formula  space group  case  theory  remark  result  measured
ZrHfGaC  P3m1  -  DFT-r2SCAN  -  computed band gap 0.00 eV  -
Fe4AlSi3  P4/mmm  -  MS-PBEl  doubtful: the k-mesh, or the interpolation on it, may be too coarse  density of states within about 0.2 eV of the Fermi level 0.239 states/eV per atom  -
mercury sulfide  Pnma  -  v2-sregTM  doubtful: the result may have an error that comes from the set-up or the analysis  hole mass (harmonic mean over directions) 0.993 m_e  -
ordered Ba0.5Sr0.5TiO3  P4/mmm  -0.8% biaxial strain in the (001) plane  rigid-ion Morse (force field)  -  volume 12.4 Å³/atom  -
ditantalum silicide  I4/mcm  -0.8% uniaxial strain along [100]  HISS  -  density of states within about 0.2 eV of the Fermi level 0.343 states/eV per atom; energy relative to the unstrained cell 0.927 meV/atom; uniaxial stress, positive in tension -2.115 GPa  -
1T-titanium diselenide  -  at 4 GPa, started as octahedral (1T)  HSE06+D3(BJ)  -  computed band gap 0.00 eV  TiSe2 (1T, normal state (1x1x1), P-3m1) at ambient pressure: band gap 0.08 eV (300 K, ARPES)
tetragonal SrZrO3  I4/mcm  -  DFT-r2SCAN  -  electron effective mass 0.68 m_e  -
ordered SnS0.25Se0.5Te0.25  P4/mmm  on the lattice of Ge4SSe2Te  DFT-r2SCAN  doubtful  density of states within about 0.2 eV of the Fermi level 0.106 states/eV per atom  -
SnS2  -  sheet, +2.4% biaxial strain in its plane  DFT-r2SCAN  -  energy relative to the unstrained cell 12.74 meV/atom; mean in-plane stress, positive in tension 2.122 N/m  -
Hf4ZrSe8Te2  P3m1  at 2 GPa  DFT-HSE06  -  density of states within about 0.4 eV of the Fermi level 0.119 states/eV per atom  -
CoPb8  P-62m  -  PET-OMat-S (machine-learned potential)  -  shear modulus (Hill average) 4.05 GPa; Young's modulus (Hill average) 11.72 GPa; elastic constant C11 39.82 GPa; elastic constant C12 38.34 GPa; elastic constant C13 34.75 GPa; elastic constant C33 43.07 GPa  -
In2Te  Fmm2  -  DFT-PBEsol  -  volume 29.4 Å³/atom  -